DFT results

GeTi2O6 (space group C222) by PBE (remark: doubtful) => hole mass (harmonic mean over directions) 2.336 m_e
SnHgS3 (space group R-3) by PBE+D3(BJ) (remark: doubtful) => hole mass (harmonic mean over directions) 0.432 m_e
calcite-type cadmium carbonate, biaxially strained by +3% in the (0001) plane by MS2 => hole mass (harmonic mean over directions) 1.650 m_e
SnGe3O8 (space group Pmmm) by PBE => hole mass (harmonic mean over directions) 1.460 m_e
ferroelectric lithium tantalate (space group R3c), -1% strain applied along the [11-20] axis by PBEsol (remark: doubtful) => hole mass (harmonic mean over directions) 2.165 m_e
beta-germanium nitride by rSCAN (remark: doubtful) => hole mass (harmonic mean over directions) 5.999 m_e
K3Cl2I (space group P-6m2), at 2 gigapascals by r2SCAN => hole mass (harmonic mean over directions) 0.941 m_e
In4Se3S, free-standing 2D crystal, +4% in-plane biaxial strain by PBE (remark: doubtful) => hole mass (harmonic mean over directions) 2.163 m_e, energy relative to the unstrained cell 20.71 meV/atom
Al2BiScO6 (space group R3), cell parameters taken from ScInAl2O6 by PBEsol => hole mass (harmonic mean over directions) 1.498 m_e
Al2GaPAs2 (space group Imm2), cell parameters taken from InAl2PAs2 by LDA => hole mass (harmonic mean over directions) 0.193 m_e
Zn2Mg3O5 (space group R-3m) by PBE => hole mass (harmonic mean over directions) 1.112 m_e
Al2AsSb (space group R3m) by PBEsol+D3(BJ) => hole mass (harmonic mean over directions) 0.209 m_e
SnSi6C7 (space group R3m), at 2 gigapascals by PBEsol => hole mass (harmonic mean over directions) 0.570 m_e
HfCeO4 (space group C2/c) by PBEsol => hole mass (harmonic mean over directions) 1.829 m_e
In2AlGaO6 (space group R-3), at 15 GPa by PBE => hole mass (harmonic mean over directions) 1.439 m_e
La4N2Te3 (space group Pnnm) by PW91 => hole mass (harmonic mean over directions) 0.710 m_e
nickel phosphorus trisulfide (space group C2/m), biaxially strained by +1% in the (001) plane by r2SCAN+rVV10 => hole mass (harmonic mean over directions) 1.029 m_e, largest spin moment on one atom 1.368 μB, energy relative to the unstrained cell 1.989 meV/atom, mean in-plane stress, positive in tension 1.853 GPa [observed: unstrained NiPS3 (C2/m): ordered moment 1.05 μB (for Ni, by neutron diffraction)]
Al2GaInO6 (space group R3), biaxially strained by -0.8% in the (0001) plane by PBE (remark: doubtful) => hole mass (harmonic mean over directions) 2.071 m_e
cubic indium phosphide (space group F-43m), +1.5% strain applied along the [110] axis by RPBE => hole mass (harmonic mean over directions) 0.118 m_e [observed: unstrained InP (F-43m): hole mass 0.6 m_e (300 K)]
AlGa2N3 (space group P3m1), shear strain of +4.5% between the [1-100] and [0001] directions by PBE => hole mass (harmonic mean over directions) 0.461 m_e, energy relative to the unstrained cell 6.905 meV/atom, shear stress 4.363 GPa
Pb2ZrSnO6 (space group P4mm), +1% biaxial strain in the (110) plane, other dimensions held by PBEsol => hole mass (harmonic mean over directions) 1.049 m_e, energy relative to the unstrained cell 2.411 meV/atom, mean in-plane stress, positive in tension 3.101 GPa
HfSiC2 (space group P3m1) by PBEsol (remark: doubtful) => hole mass (harmonic mean over directions) 1.297 m_e
In4SeS3 (space group Pm) by PBEsol => hole mass (harmonic mean over directions) 0.307 m_e, shear modulus (Hill average) 20.34 GPa, Young's modulus (Hill average) 50.65 GPa, Poisson's ratio (Hill average) 0.245, longitudinal speed of sound in a polycrystal 3.294 km/s
ZrLi2TeO6 (space group R3), biaxially strained by +0.8% in the (0001) plane by PBE (remark: doubtful) => hole mass (harmonic mean over directions) 2.341 m_e